DFT results

alumotantite (AlTaO$_{4}$); HSE; volume 10 Å³ per atom [measured: volume = 10.06 Å³/atom (diffraction)]
CsGaS3 [P21/c]; r²SCAN; volume 30 Å³ per atom
Ba$_{3}$SrNb$_{2}$O$_{9}$ [P6$_{3}$/m]; r²SCAN; volume 17 Å³ per atom [measured: volume = 16.36 Å³/atom (diffraction)]
AgHg$_{2}$AlS$_{4}$ [I$\bar{4}$2m]; r2SCAN+rVV10; volume 23 Å³ per atom
AgCuGa2Te2Se2 [C2]; r2SCAN+rVV10; volume 26 Å³ per atom
K$_{2}$CdO$_{2}$ [Pbcn]; HSE; volume 19 Å³ per atom [measured: volume = 19.20 Å³/atom (diffraction)]
rock-salt ScBi; r²SCAN; volume 27 Å³ per atom
FeTi6N4 [Cmcm]; r2SCAN+rVV10; volume 11 Å³ per atom
Zn2CoTa2O8 [C2/c]; r²SCAN; volume 11 Å³ per atom
RuC$_{4}$O$_{4}$ [Ibam]; r2SCAN+rVV10; volume 15 Å³ per atom [measured: RuC4O4 (P21/c): volume = 15.91 Å³/atom (diffraction)]
KTaWO$_{6}$ [Ima2]; r²SCAN; volume 16 Å³ per atom
ZrTaPt6 [P63/mmc]; r²SCAN; volume 16 Å³ per atom
Sc$_{5}$Sb$_{4}$Te [Immm]; r2SCAN+rVV10; volume 25 Å³ per atom
CdInPSe [R3m]; r2SCAN+rVV10; volume 27 Å³ per atom
Sr2MgSb2 [Cmc21]; HSEsol; volume 33 Å³ per atom
Ba2CdBi2 [Cmc21]; r2SCAN+rVV10; volume 39 Å³ per atom
Zr$_{2}$Be$_{2}$Hg [Cmmm]; r²SCAN; volume 16 Å³ per atom
ZrIr [Cmcm]; r²SCAN; volume 18 Å³ per atom [measured: ZrIr (Pm-3m): volume = 18.26 Å³/atom (diffraction)]
Li2CdSnS4 [Pmn21]; HSE06+D3; volume 22 Å³ per atom [measured: volume = 22.48 Å³/atom (296 K, diffraction)]
Rb$_{3}$TeSe$_{2}$ [P$\bar{6}$2m]; r2SCAN+rVV10; volume 41 Å³ per atom
Sc$_{2}$CdC [P6$_{3}$/mmc]; r²SCAN; volume 18 Å³ per atom
Sc$_{2}$Se$_{3}$ [Fddd]; r2SCAN+rVV10; volume 24 Å³ per atom
Sc$_{3}$BSb [Pm$\bar{3}$m]; r²SCAN; volume 20 Å³ per atom
scrutinyite-type SnO$_{2}$; r2SCAN+rVV10; volume 12 Å³ per atom [measured: SnO2 (P42/mnm): volume = 11.97 Å³/atom (diffraction)]
InSn$_{3}$Te$_{4}$ [P4/mmm]; r2SCAN+rVV10; volume 31 Å³ per atom
Nb$_{3}$Te$_{4}$S$_{2}$ [C2/m]; r2SCAN+rVV10; volume 25 Å³ per atom
SrPbO$_{2}$ [C2/c]; r2SCAN+rVV10; volume 18 Å³ per atom
SeF6 [R-3]; r2SCAN+rVV10; volume 13 Å³ per atom
Cu2HgO4 [P21/c]; r²SCAN; volume 13 Å³ per atom
Sc$_{5}$Ga$_{2}$Bi$_{2}$ [Cmce]; r2SCAN+rVV10; volume 23 Å³ per atom
Si$_{2}$Se [Pmmn]; HSE06+D3; volume 21 Å³ per atom
YInTe3 [Ama2]; r²SCAN; volume 40 Å³ per atom